DFT results

Within r²SCAN+rVV10, half-Heusler MnPtSn is found to have a unit cell dimension a of 6.180 Å. Measurements on MnPtSn (F-43m) find a = 6.263 Å (diffraction). Within HSE, demicheleite-(Cl) (BiSCl) (on the r2SCAN+rVV10 structure) is found to have a theoretical VBM–CBM gap of 2.57 eV. In experiments on it, the band gap is 1.89 eV (experimental value quoted from Springer Materials). indium fluoride (InF3) (space group R-3c) was studied in r²SCAN0, where its unit cell dimension a equals 5.431 Å and its cell length c equals 14.372 Å. In experiments on it, a = 5.419, c = 14.43 Å (VF3 type). Within revTPSS, lakargiite (CaZrO3) is found to have a bulk modulus of 155 GPa. Measurements on it find a bulk modulus of 154 GPa.